DFT results

crystal & space group & method & remark & result & measured \\
\hline
Ti3Zn2In2 & Cmmm & r²SCAN & - & formation energy -0.3 eV per atom & - \\
AgGaAl4 & P2/c & r²SCAN & - & plasma frequency 8.01 eV; rms Fermi velocity 11.0 ×10⁵ m/s; resistivity times mean free path 9.06 ×10⁻¹⁶ Ω m²; lowest plasma frequency 7.16 eV; highest plasma frequency 8.47 eV; resistivity times mean free path along best axis 8.28 ×10⁻¹⁶ Ω m² & - \\
CaGa2Br6 & R3 & r²SCAN+rVV10 & - & energy above hull 5 meV/atom; cohesive energy 3.23 eV/atom; density 3.81 g/cm³ & - \\
BeCdSi2P4 & I-4 & r²SCAN shifted to the HSE06 gap & - & refractive index at long wavelengths 3.01; electronic permittivity 9.05; refractive index at 589 nm 3.32; birefringence at long wavelengths 0.027; birefringence at 589 nm 0.048; onset of direct absorption at 1 per μm 2.58 eV & - \\
Sr5Zn3 & P4/mmm & r²SCAN & - & absorption of a small sphere in water (400 to 700 nm) 49 μm²/μm³; absorption of a small sphere in water (700 to 1350 nm) 7.2 μm²/μm³ & - \\
MnCo4Al5 & P4/mmm & r²SCAN & - & elastic constant (C11) 234 GPa; elastic constant (C12) 113 GPa; elastic constant (C13) 97.1 GPa; elastic constant (C33) 269 GPa; elastic constant (C44) 150 GPa; elastic constant (C66) 153 GPa & - \\
AgPdTe & P4/nmm & r²SCAN & - & electrons per atom (filled shells, Ag 4d) 9.8; band centre from the Fermi level (filled shells, Ag 4d) -4.45 eV; electrons per atom (filled shells, Pd 4d) 9.3; band centre from the Fermi level (filled shells, Pd 4d) -2.80 eV; electrons per atom (filled shells, Te 5s) 1.8; band centre from the Fermi level (filled shells, Te 5s) -12.04 eV & - \\
BaMgAsH & P3m1 & r²SCAN & - & electron effective mass 0.42 electron masses & - \\
RbP3O8 & P-3 & r²SCAN & - & field gradient Vzz (Rb) 4.11 ×10²¹ V/m²; field gradient's asymmetry (Rb) 0.00; quadrupole coupling size (Rb) 13.3 MHz; highest NQR line (Rb) 6.63 MHz & - \\
Li2CaNpS4 & I-4m2 & r²SCAN shifted to the HSE06 gap & - & calculated onset above band gap 0.06 eV; onset of direct absorption at 10 per μm 3.29 eV; direct absorption at 589 nm 0.00 per μm; efficiency of an ideal solar cell 0.5 μm thick by direct absorption 13.8 % & - \\
TiTa2Se6 & C2/m & r²SCAN+rVV10 & - & formation energy -1.0 eV per atom & - \\
Tl5LaCl8 & I-4 & r²SCAN+rVV10 & - & field gradient Vzz (La) -1.43 ×10²¹ V/m²; field gradient's asymmetry (La) 0.00; quadrupole coupling size (La) 7.12 MHz; highest NQR line (La) 1.53 MHz & - \\
Rb2Ag2HfTe4 & C222 & r²SCAN+rVV10 & - & calculated least direct gap 1.89 eV; calculated band gap with spin-orbit coupling 1.66 eV & - \\
Ho6Mn23 & Fm-3m & r²SCAN & - & volume 18 Å³ per atom & volume = 16.20 Å³/atom (diffraction) \\
CsTbS2 & P6_3/mmc & r²SCAN+rVV10 & - & bulk modulus 48 GPa & - \\
Ni6GaGe & P4/mmm & r²SCAN & - & resistivity times mean free path along worst axis 19.3 ×10⁻¹⁶ Ω m²; spin polarisation of current 3 % & - \\
Mn2ScTaO6 & P2_1/c & r²SCAN+U & - & shear modulus 88.5 GPa; Young's modulus 228 GPa; Poisson ratio 0.29; density 6.35 g/cm³; hydrostatic bulk modulus 180 GPa; universal anisotropy index 0.09 & - \\
ZrSe3 & P2_1/m & r²SCAN+rVV10 & - & mean Bader basin volume (Zr) 13.2 Å³; mean Bader basin volume (Se) 27.7 Å³ & - \\
TiCrGaC & P6_3mc & r²SCAN & - & formation energy -0.5 eV per atom & - \\
BaLaNiO4 & I4mm & r²SCAN+U & - & interband ε2 (0.5 eV) 4.2; interband ε2 (0.75 eV) 3.1; interband ε2 (1 eV) 4.3; interband ε2 (1.25 eV) 2.9; interband ε2 (1.5 eV) 3.2; interband ε2 (2 eV) 2.2 & - \\
TmOCl & R-3m & r²SCAN+rVV10 shifted to the HSE06 gap & - & refractive index at long wavelengths 1.85; electronic permittivity 3.42; refractive index at 589 nm 1.87; birefringence at long wavelengths 0.022; birefringence at 589 nm 0.023; Abbe number 51 & - \\
Y2RhIr4B4 & Fmmm & r²SCAN & - & states at the Fermi level 0.30 per eV per atom & - \\
ThBr3Cl & C2/m & r²SCAN+rVV10 & - & mean Bader charge (Th) 2.49 e; mean Bader charge (Br) -0.62 e; mean Bader charge (Cl) -0.62 e & - \\
AuZn2 & Cmcm & r²SCAN & - & plasma frequency 8.20 eV; rms Fermi velocity 12.9 ×10⁵ m/s; resistivity times mean free path 9.63 ×10⁻¹⁶ Ω m²; lowest plasma frequency 7.64 eV; highest plasma frequency 8.66 eV; resistivity times mean free path along best axis 8.76 ×10⁻¹⁶ Ω m² & - \\
Ti2VO5 & Cmcm & r²SCAN+U & - & nearest neighbours (Ti–O) 1.85 Å; nearest neighbours (V–O) 1.98 Å & - \\
Ba2Fe3HP6O22 & P-1 & r²SCAN+U & - & mean Bader charge (Ba) 1.71 e; mean Bader charge (Fe) 2.07 e; mean Bader charge (H) 0.66 e; mean Bader charge (P) 3.89 e; mean Bader charge (O) -1.53 e & - \\
RhCuZnIn & F-43m & r²SCAN & - & states at the Fermi level 0.39 per eV per atom & - \\
Na2CeSnBr8 & P2/m & r²SCAN+rVV10 & - & spin polarisation of current -15 % & - \\
Cs3NdBi2Te6 & C2/m & r²SCAN+rVV10 shifted to the HSE06 gap & 4f levels left out & calculated onset above band gap 0.16 eV; onset of direct absorption at 10 per μm 2.53 eV; direct absorption at 589 nm 0.00 per μm; efficiency of an ideal solar cell 0.5 μm thick by direct absorption 12.3 % & - \\
Mg14TiCu & P-6m2 & r²SCAN & - & bulk modulus 45 GPa & - \\
Cu8Al & I4/mmm & r²SCAN & - & permittivity at 633 nm (ε1) -13; permittivity at 633 nm (ε2) 4.8 & - \\
Rb2Ag2PuS4 & C2/m & r²SCAN+rVV10 & - & electron density of states mass 8.4 m_e; effective density of conduction states at 300 K 6.1e+20 per cm³; distance to the next conduction band of its spin 0.10 eV; hole mass 2.1 m_e; hole density of states mass 4.9 m_e; effective density of valence states at 300 K 2.7e+20 per cm³ & - \\